rVV10 predicts that Ag2WS4 (silver tungsten sulfide) [I-42m] has a V/N of 24.7 A^3/atom.

r2SCAN+D4 predicts that BSi2As [I-42d] (at 3 GPa) has a V/N of 15.7 A^3/atom.

In experiments on S (R-3) at ambient pressure, the volume is 23.56 Å³/atom (183 K, diffraction). LDA gives cyclohexasulfur (S) (at 1 GPa) a V/N of 19.4 A^3/atom.

r2SCAN+SOC predicts that Cs2AgAuTiS4 [C222] (at 2 GPa) has a V/N of 26.2 A^3/atom.

SevenNet-0 (machine-learned potential) gives the Mo-Ru-Al compound Mo3Ru4Al [Cmmm] a V/N of 14.8 A^3/atom.

HSE12s+SOC gives cubic perovskite BaMoO3 (-3% strain applied along the [111] axis) a V/N of 12.7 A^3/atom.

optPBE-vdW gives InGa3P3Sb [P3m1] a V/N of 24.7 A^3/atom.

LDA gives MgHg3ZnTe5 [R3m] a V/N of 32.4 A^3/atom.

r²SCAN predicts that YSc3Al4Si4 (yttrium scandium aluminum silicide) [Cm] has a V/N of 17.8 A^3/atom.

r²SCAN gives the Ti-Ni-In compound TiNi2In [Fm-3m] a V/N of 14.0 A^3/atom.

Experiment gives Na3PS4 (P-421c) a volume of 21.44 Å³/atom (300 K, diffraction). GGA-PBEsol predicts that Na3PS4 [Pmn2_1] has a V/N of 25.7 A^3/atom.

When Pt (Fm-3m) is measured, the volume is 15.08 Å³/atom (diffraction). GGA-PBEsol gives Pt [P6_3/mmc] a V/N of 15.1 A^3/atom.

HSE predicts that Co5AlIn2 [I4/mmm] (remark: doubtful) has a V/N of 14.6 A^3/atom.

GGA-PBEsol gives ordered Ga0.25Al0.75Sb [Amm2] a V/N of 29.0 A^3/atom.

r²SCAN gives InAl3P2As2 [R3m] ((0001) in-plane biaxial strain of +2%) a V/N of 23.6 A^3/atom.

TM gives Ba3Sc4O9 [R-3m] a V/N of 14.5 A^3/atom.

LDA predicts that Na2PbHgCl6 [R3] has a V/N of 24.5 A^3/atom.

Experiment gives unstrained BeO (P42/mnm) a volume of 6.97 Å³/atom (diffraction). r²SCAN predicts that BeO [P42/mnm] (+1% uniaxial strain along [001]) has a V/N of 7.2 A^3/atom.

r²SCAN gives Pb7SnS8 (lead tin sulfide) [Fm-3m] a V/N of 26.4 A^3/atom.

r²SCAN predicts that NaLi2BrI2 [I4/mmm] (at 1 GPa) has a V/N of 26.0 A^3/atom.

GGA-PBEsol gives the Co-Cu-Al compound CoCuAl4 [R-3m] a V/N of 15.2 A^3/atom.

PET-MAD-S 1.6 (machine-learned potential) predicts that ordered AlP0.2As0.8 [Imm2] has a V/N of 22.4 A^3/atom.

PET-OMAD-S (machine-learned potential) gives rock-salt HfC [Fm-3m] a V/N of 12.2 A^3/atom.

MS-PBEl gives the Mg-Zr-Au-Zn compound MgZrAuZn [F-43m] a V/N of 18.1 A^3/atom.

r²SCAN predicts that Ti4RuAlN2 (titanium ruthenium aluminum nitride) [P-6m2] has a V/N of 12.6 A^3/atom.

WC gives LiLuS2 [P-3m1] a V/N of 19.1 A^3/atom.

rev-vdW-DF2 gives TaNbRh4Al6 [I4/mmm] a V/N of 14.5 A^3/atom.

In the lab, unstrained K2HgSnSe4 (I-42m) shows a volume of 28.27 Å³/atom (diffraction). SG4 gives K2HgSnSe4 (potassium mercury tin selenide) [I-42m] ((001) in-plane biaxial strain of +1.5%) a V/N of 28.7 A^3/atom.

r2SCAN+D3(BJ)-ATM predicts that ordered Cd0.75Zn0.25Pt [I4/mmm] has a V/N of 16.2 A^3/atom.

r²SCAN gives the Zr-Fe-Ga compound Zr2Fe2Ga [C2/m] a V/N of 15.9 A^3/atom.

rigid-ion Morse (force field) gives BaCaGe2O6 [Fm-3m] a V/N of 11.3 A^3/atom.

r²SCAN gives Ag2GeS2Te [Cmc2_1] a V/N of 25.2 A^3/atom.